Q: What does r2SCAN+D3(BJ) give for Hf3Te2 (I4/mmm, tetragonal)?
A: The formation energy is -0.71 eV/atom.

Q: What does MACE-MPA-0 (machine-learned potential) give for SnTi2O (Cmmm, orthorhombic)?
A: The formation energy is -1.18 eV/atom.

Q: What does WC give for Ba2Pb2P2O (I4/mmm, tetragonal) (remark: doubtful: it includes the strain energy of another functional's geometry)?
A: The formation energy is -0.84 eV/atom.

Task: estimate the PBEsol result for Fe3Co4Ge2 (P-3m1, trigonal).
Answer: formation energy -0.17 eV/atom

Task: estimate the SCAN+rVV10 result for Ba2Mg3Ge (R-3m).
Answer: formation energy -0.24 eV/atom

Task: estimate the HSE06 result for CaMoB4 (P6/mmm, hexagonal).
Answer: formation energy -0.34 eV/atom

Task: estimate the LAK result for CsMgAgSe2 (Cmme, orthorhombic) (remark: doubtful: it includes the strain energy of another functional's geometry).
Answer: formation energy -1.12 eV/atom

Task: estimate the HSE06 result for YSc6AlN8 (Cmmm, orthorhombic).
Answer: formation energy -1.89 eV/atom

Q: What does BEEF-vdW give for ordered In0.5Al0.5Sb (Pmmn, orthorhombic)?
A: The formation energy is 0.07 eV/atom.

Q: What does HSE06 give for Na2NiPd2Se4 (Fmmm, orthorhombic)?
A: The formation energy is -0.75 eV/atom.

Task: estimate the r2SCAN result for Zn2C (P63/mmc).
Answer: formation energy 0.89 eV/atom

Task: estimate the MS1 result for FrInS2 (C2/c, monoclinic).
Answer: formation energy -0.99 eV/atom

Task: estimate the PBEsol result for ordered Sc0.5In0.5N (Pmmn, orthorhombic).
Answer: formation energy -0.91 eV/atom

Task: estimate the r2SCAN+SOC result for Sc2Ru3Sn (Cmmm, orthorhombic).
Answer: formation energy -0.54 eV/atom

Task: estimate the PBEsol result for ScVO3 (R3c).
Answer: formation energy -2.94 eV/atom

Q: What does LDA give for Cu2SiTe3 (Imm2, orthorhombic) (remark: doubtful: it includes the strain energy of another functional's geometry)?
A: The formation energy is -0.03 eV/atom.

Task: estimate the r2SCAN result for Hf2NbGe (P4/mmm, tetragonal).
Answer: formation energy -0.37 eV/atom

Task: estimate the SG4 result for BaRh2Sn (R-3m).
Answer: formation energy -0.41 eV/atom

Task: estimate the vdW-DF2 result for BeHg4Se5 (I-4, tetragonal).
Answer: formation energy -0.15 eV/atom

Task: estimate the r2SCAN result for Co2B (I4/mcm).
Answer: formation energy -0.20 eV/atom

Task: estimate the HSE06 result for Ta2Ti2Ir3Rh (Fmmm).
Answer: formation energy -0.80 eV/atom

Q: What does AM05 give for BaSr3Pd (Pm-3m, cubic)?
A: The formation energy is -0.21 eV/atom.

Q: What does rev-vdW-DF2 give for ScAuAg (I4mm, tetragonal)?
A: The formation energy is -0.63 eV/atom.

Task: estimate the vdW-DF-cx result for SnWPt2S4Se4 (C2/m, monoclinic) (remark: doubtful: it includes the strain energy of another functional's geometry).
Answer: formation energy -0.42 eV/atom

Q: What does PBEsol give for RuB (Immm, orthorhombic)?
A: The formation energy is -0.34 eV/atom.

Task: estimate the r2SCAN result for Ti3Ir2In3 (P-62m).
Answer: formation energy -0.62 eV/atom

Task: estimate the vdW-DF-C09 result for ordered Sn0.5Si0.5O2 (P1, triclinic) (remark: doubtful: it includes the strain energy of another functional's geometry).
Answer: formation energy -1.94 eV/atom

Q: What does r2SCAN+rVV10 give for TaCo4Al5 (P4/mmm) (remark: doubtful: it includes the strain energy of another functional's geometry)?
A: The formation energy is -0.51 eV/atom.

Q: What does PET-OMat-S (machine-learned potential) give for CsNa2Bi (Fm-3m, cubic)?
A: The formation energy is -0.32 eV/atom.

Q: What does LAK give for Mg2Ge (P4/nmm, tetragonal)?
A: The formation energy is -0.10 eV/atom.
In the lab, Mg2Ge (Fm-3m) shows a formation enthalpy of -103 kJ/mol (least negative of the published measurements).

Task: estimate the TM result for YAlF6 (Fm-3m).
Answer: formation energy -3.89 eV/atom

Task: estimate the OFR2 result for BaTaP2 (R-3m, rhombohedral).
Answer: formation energy -0.87 eV/atom